According to PBE force theorem, Be2CrF6 (space group C2/m, No. 12) (transition: Néel) has a force-theorem Weiss temperature of -984 K. At the r2SCAN+rVV10 level, RhC4N3 (space group Fmmm) shows a calculated offset of the lowest direct gap above the band gap Eg in a free-standing single layer of 0.00 eV, an IP of the freestanding monolayer of 4.71 eV, a vacuum level difference across the freestanding monolayer of 0.00 eV, a calculated band gap shift of the free-standing single layer relative to the bulk of 0.16 eV and a net magnetic moment per unit area of a freestanding monolayer of 0 μB per nm². At the r²SCAN level, Eu2MoO4S2 (space group I-42m, No. 121) shows a mass per unit volume of 4.92 g/cm^3, an energy above the lowest-energy combination of other phases of 204 meV atom⁻¹, a crystal binding energy relative to isolated atoms of 5.25 eV atom⁻¹ and a density of states at the Fermi level of 0.42 per eV per atom. At the r2SCAN+rVV10 level, zinc-blende GaAs (space group F-43m, No. 216) shows a magnetic moment of 0.00 Bohr magnetons per atom. At the r2SCAN+rVV10 level, CsCaBi (space group P4/nmm, No. 129) shows a mass per unit volume of 4.76 g/cm^3, an energy above the lowest-energy combination of other phases of -99 meV atom⁻¹ and a crystal binding energy relative to isolated atoms of 2.77 eV atom⁻¹. According to r²SCAN, Ba4Pt2Sn (space group I-42d, No. 122) has a mean atomic volume of 36.3 Å3/atom. At the r2SCAN+rVV10 level, CuFeSiO4 (space group I-4, No. 82) shows a magnetic moment of 0.71 Bohr magnetons per atom. At the r2SCAN+U+rVV10 level, MnV3O(OH)10·H2O (space group P1, No. 1) shows an enthalpy of formation of -1.57 eV atom⁻¹. At the r²SCAN level, Li4MoO5 (space group I4) shows a magnetic moment of 0.00 Bohr magnetons per atom. According to r2SCAN+U, Cs2NiO3 (space group C2/c, No. 15) has a mass per unit volume of 5.41 g/cm^3. At the r²SCAN level, CdSc(CO3)2 (space group R-3, No. 148) shows a magnetic moment of 0.00 Bohr magnetons per atom. According to r²SCAN, KEuFe4As4 (space group P4/mmm, No. 123) has a bulk elastic modulus of 41 GPa. According to r²SCAN, CdClF (space group Pmn21, No. 31) has a mass per unit volume of 4.96 g/cm^3 and a crystal binding energy relative to isolated atoms of 2.97 eV atom⁻¹. At the HSE06 level, CsAg2PO4 (space group I-42m) shows a magnetic moment of 0.00 Bohr magnetons per atom. At the r2SCAN+rVV10 level, Ca2BC2N2(CN) (space group R3m) shows an enthalpy of formation of -0.30 eV atom⁻¹. At the r²SCAN level, Pr2SiO5 (space group P21/c) shows an enthalpy of formation of -3.54 eV atom⁻¹. At the PBEsol+DMFT at 600 K with a fixed double counting level, Ag2CoSe2 (space group Ibam, No. 72) (double counting: fixed, kelvin: 600) shows a magnetic-ion share of the DMFT DOS at the gap edge where that share is smaller (0 if gapless or if a wide band sets the gap) of 0.0 %. At the r2SCAN+U level, low-temperature NaTiSi2O6 pyroxene shows a magnetic moment of 0.00 Bohr magnetons per atom. At the GW (G0W0 from r2SCAN) level, Li3VS4 (space group I-42m, No. 121) (start: r²SCAN) shows a calculated E_gap of 3.18 eV. According to GGA-PBEsol, Ca4Ag4Cd (space group I4/mmm, No. 139) has an enthalpy of formation of -0.30 eV atom⁻¹. According to r²SCAN, K2SnF6 (space group P21/c) has a mean atomic volume of 19.8 Å3/atom. According to RPBE, Li4Pt3O8 (space group R-3m, No. 166) (compare: mixture) has a GGA-RPBE atomic volume of 11.29 Å3/atom and a RPBE formation energy of -1.025 eV atom⁻¹. At the r²SCAN level, spinel BeP2N4 shows a mass per unit volume of 3.98 g/cm^3, an energy above the lowest-energy combination of other phases of 259 meV atom⁻¹ and a crystal binding energy relative to isolated atoms of 4.84 eV atom⁻¹. At the r²SCAN level, Cu3(PO4)2 (space group P-1, No. 2) shows a highest magnetic moment on any atom of 0.70 μ_B, a net magnetization of 0.00 T and an energy change from FM to the most stable non-FM ordering of -16 meV per magnetic atom. As measured, it has an ordered moment of 0.68 μB (for Cu). At the r²SCAN level, NaBe13 (space group Fm-3c) shows an enthalpy of formation of 0.04 eV atom⁻¹. According to r2SCAN+U, Fe2Mo4O15 (space group P-6, No. 174) has a magnetic moment of 0.00 Bohr magnetons per atom. According to r2SCAN+U, Zn2VO4 (space group Imma, No. 74) has a mean atomic volume of 10.6 Å3/atom. According to r²SCAN, SrZrBi (space group I4/mmm, No. 139) (spin-restricted) has a mass per unit volume of 6.92 g/cm^3, a crystal binding energy relative to isolated atoms of 3.88 eV atom⁻¹ and a density of states at the Fermi level of 0.897 per eV per atom. According to r2SCAN+rVV10, RbAu2Br6Cl (space group P-1) has an enthalpy of formation of -0.60 eV atom⁻¹. According to GGA-PBE, KMnGa2As (space group P4/nmm, No. 129) has a spontaneous magnetization μ_0M_s in GGA-PBE of 0.00 T. According to r2SCAN+rVV10, VIrSi (space group F-43m, No. 216) has a bulk elastic modulus of 223 GPa. At the GGA-PBE level, C14 FeBe2 (space group P63/mmc, No. 194) shows an enthalpy of formation of -0.28 eV atom⁻¹.